RbAuO2 (Cmcm, no. 63); GGA-PBE; volume 23.1 Å³/atom; vs lab value: volume 20.89 Å³/atom (diffraction)
Sb2S3 (antimony trisulfide) (P2_1, no. 4); r²SCAN+rVV10; density 4.10 g/cm³; cohesive energy 3.24 eV/atom; vs lab value: Sb2S3 (Pnma): cohesive energy 3.12 eV per atom (heats of formation); Sb2S3 (stibnite, Pnma): density 4.63 g/cm³ (specific gravity of mineral)
Cu4Au2O7 (C2); r²SCAN; spin polarisation of a current along its best direction 0.0 %; largest altermagnetic splitting 0.00 eV; mean altermagnetic splitting 0.000 eV; lead of the best altermagnetic order over the best other -3.6 meV per magnetic atom
VFe2Al5 (I4/mmm, no. 139); r²SCAN; formation energy -0.24 eV/atom